Calculations on Pt3Au5 (space group P4mm) with PET-OMat-S (machine-learned potential) yield a bulk modulus B0 of 170 GPa.
With DFT (PBE), we obtain for a two-dimensional (2D) nanosheet of NbSe2 (niobium(IV) selenide) (under an in-plane biaxial strain of -1.5%) a work function φ of 5.5 eV.
Calculations on SrCaZr2O6 (space group P4/mmm) with MACE-MPA-0 (machine-learned potential) yield a softest optical mode frequency at q = 0 (negative if unstable) of -192.8 cm^-1.
With DFT-LDA, we obtain for RuCo2Cu (space group C2/m) (remark: not the ground state) a total magnetic moment per atom of 0.4 μ_B/atom.
With DFT (PBEsol), we obtain for Ga3AlPAs3 (space group R3m) a calculated electronic band gap of 0.9 eV.
With HSE06@PBE, we obtain for Sr2BiNbO6 (space group I4/m) (at 2.5 GPa) a calculated electronic band gap of 3.4 eV.
With DFT-LDA, we obtain for Al6PAs5 (space group P3m1) an E_f of -0.5 eV per atom.
With WC, we obtain for B2 MgLu a mean atomic volume of 25 A^3/atom. Measurements on it find a volume of 25.33 Å³/atom (diffraction).
With revPBE, we obtain for BVCSn (space group P3m1) a DOS near EF (about ±0.2 eV) of 0.555 states/eV per atom and an average Fermi velocity of 2.486 10⁵ m/s.
With r2SCAN meta-GGA, we obtain for CsKMgS2 (space group P-4m2) an elastic modulus C11 of 32.15 GPa, an elastic modulus C12 of 38.89 GPa, an elastic modulus C13 of 19.03 GPa, an elastic modulus C33 of 54.26 GPa and an elastic modulus C44 of 7.86 GPa.
Calculations on Sr2ZnN2 (space group I4/mmm) with DFT (PBEsol) yield a mean atomic volume of 18 A^3/atom. When it is measured, the volume is 19.24 Å³/atom (diffraction).
With PET-OMAD-S (machine-learned potential), we obtain for AlVO4 (aluminium orthovanadate) (space group I-4m2) a softest optical mode frequency at q = 0 (negative if unstable) of -266.4 cm^-1.
With DFT (PBE), we obtain for a two-dimensional (2D) nanosheet of AlSb (aluminium antimonide) (uniaxial strain εyy = +1.5%, y in-plane and ⊥ shortest lattice vector) a DOS near EF (about ±0.2 eV) of 0.475 states/eV per atom and a uniaxial stress as force per unit width (positive for tension) of -0.019 N/m.
With DFT (PBE), we obtain for Mo3InTe3 (space group P6_3/m) (+2% [11-20] uniaxial strain, lateral dimensions fixed) an average nearest-neighbor distance ⟨dNN⟩ of 2.869 Å, a minimum first-shell coordination distance d_min of Mo of 2.654 Å and a distance from molybdenum to the furthest atom in its first coordination sphere of 2.891 Å.
With HSE06 hybrid DFT, we obtain for Cr2TiS4 (space group C2/m) (+1% axial strain in the [001] direction) a total magnetic moment per atom of 0.9 μ_B/atom.
Calculations on BP (boron monophosphide) (space group P-6m2) with DFT (PBE) yield an E_f of 0.9 eV per atom. Experiment gives BP (cubic, F-43m) a formation enthalpy of -115.5 kJ/mol (298 K).
Calculations on Li6TeO6 (lithium orthotellurate) (space group R-3) ((0001) in-plane biaxial strain of +3.6%) with PET-OMAD-S (machine-learned potential) yield an E_strain of 9.840 meV per atom and an avg. in-plane stress (+ = tension) of 4.111 GPa.
Calculations on CsCNTe (space group Pnma) with DFT (PBEsol) yield an electron effective mass m* of 0.90 mₑ.
With SevenNet-l3i5 (machine-learned potential), we obtain for HfIrSi2 (space group Pmma) (remark: doubtful: it relaxed to a cell whose proportions differ from the given one's by over 8%) a mean atomic volume of 17 A^3/atom.
With DFT (PBE), we obtain for Zn4GeSi3P8 (space group P-4) an E_f of -0.3 eV per atom.
Calculations on ScTaIn2As2 (space group F222) ((001) in-plane biaxial strain of +2.25%) with r2SCAN meta-GGA yield a calculated electronic band gap of 0.0 eV.
Calculations on Zn4SbB3O10 (space group Cm) (on the lattice of Cd4SbB3O10) with DFT (PBE) (remark: doubtful) yield a hole effective mass (harmonic mean over directions) of 2.675 mₑ.
Calculations on BaSe2 (barium diselenide) (space group I4/mmm) with PET-MAD-S 1.6 (machine-learned potential) yield a mean atomic volume of 33 A^3/atom. As measured, BaSe2 (C2/c) has a volume of 33.10 Å³/atom (diffraction).
Calculations on full-Heusler TaFe2Al (space group Fm-3m) with DFT (PBEsol) yield a density of 10.62 g/cc, an average nearest-neighbor distance ⟨dNN⟩ of 2.531 Å, a lattice parameter a of 5.846 Å and a ⟨dNN⟩ (Ta site, 8-fold coordination) of 2.531 Å.